When Al<sub>3</sub>RbF<sub>10</sub> (space group P4/mbm, no. 127) is calculated with r2SCAN, the V/N is 12 Å^3/atom. Experimentally, PdSc (Pm-3m) has a volume of 17.69 Å³/atom (diffraction). When B2 PdSc is calculated with r2SCAN, the V/N is 18 Å^3/atom. We ran r2SCAN on Ni2RhB (space group Cmcm) and found that its V/N is 10 Å^3/atom. When HfNa<sub>2</sub>Cl<sub>6</sub> (space group P2<sub>1</sub>/c, no. 14) is calculated with r²SCAN+rVV10, the V/N is 24 Å^3/atom. When IrOs<sub>2</sub>Nb (space group Cmcm, no. 63) is calculated with r2SCAN, the V/N is 15 Å^3/atom. We ran r2SCAN on Ga<sub>8</sub>Ag<sub>3</sub>Y<sub>3</sub> (space group Immm, no. 71) and found that its V/N is 19 Å^3/atom. We ran r2SCAN on OsBa<sub>2</sub>H<sub>6</sub> (space group Fm-3m, no. 225) and found that its V/N is 15 Å^3/atom. As measured, TiO2 (P42/mnm) has a volume of 10.39 Å³/atom (diffraction). When TiO<sub>2</sub> (space group P-3m1, no. 164) is calculated with r2SCAN, the V/N is 10 Å^3/atom. When PdLi<sub>4</sub>Br<sub>2</sub> (space group R-3m, no. 166) is calculated with optB86b-vdW, the V/N is 22 Å^3/atom. When MnNiO<sub>2</sub> (space group Fd-3m, no. 227) is calculated with r²SCAN+U, the V/N is 10 Å^3/atom. In the lab, VCsI3 (P63/mmc) shows a volume of 38.72 Å³/atom (diffraction). We ran r2SCAN on VCsI<sub>3</sub> (space group P6<sub>3</sub>/mmc, no. 194) and found that its V/N is 40 Å^3/atom. When CmVO<sub>4</sub> (space group I4<sub>1</sub>/amd, no. 141) is calculated with r2SCAN, the V/N is 14 Å^3/atom. When Ag<sub>2</sub>BaO<sub>4</sub> (space group Cmmm, no. 65) is calculated with r²SCAN+rVV10, the V/N is 17 Å^3/atom. We ran PBE on CsCaSb (space group P4/nmm) and found that its V/N is 44 Å^3/atom. When BaSrMnO<sub>4</sub>H (space group P2<sub>1</sub>, no. 4) is calculated with r²SCAN+rVV10, the V/N is 13 Å^3/atom. When NSe2Br3 (space group P21/m) is calculated with r²SCAN+D4, the V/N is 31 Å^3/atom.